| formula | space group | system | measured | functional | remark | result |
|---|---|---|---|---|---|---|
| CoO | Cmc21 | - | - | PBE | doubtful | lattice parameter b 5.369 Å |
| yttrium chloride (Y₂Cl₃) | C2/m, No. 12 | +3.6% biaxial strain in the (001) plane | Y2Cl3 (C2/m): a = 15.144, b = 3.825, c = 10.077 Å (powder, Guinier X-ray diffraction, on the paper's own axes) | PBE | - | lattice parameter b 3.984 Å; density 3.302 g/cm³; average nearest-neighbor distance 2.742 Å; shortest Cl–neighbor distance in the first coordination shell 2.709 Å; maximum distance from Cl to its first-shell neighbors 2.839 Å; strain perpendicular to the (001) plane -1.563 % |
| Pb2C | Imm2 | at 4 GPa | - | PBEsol | doubtful | lattice parameter b 12.48 Å; length of lattice vector c 6.013 Å |
| rubidium silver gold sulfide (RbAgAu₆S₄) | Cm, No. 8 | - | - | PBE | doubtful | lattice parameter b 4.493 Å |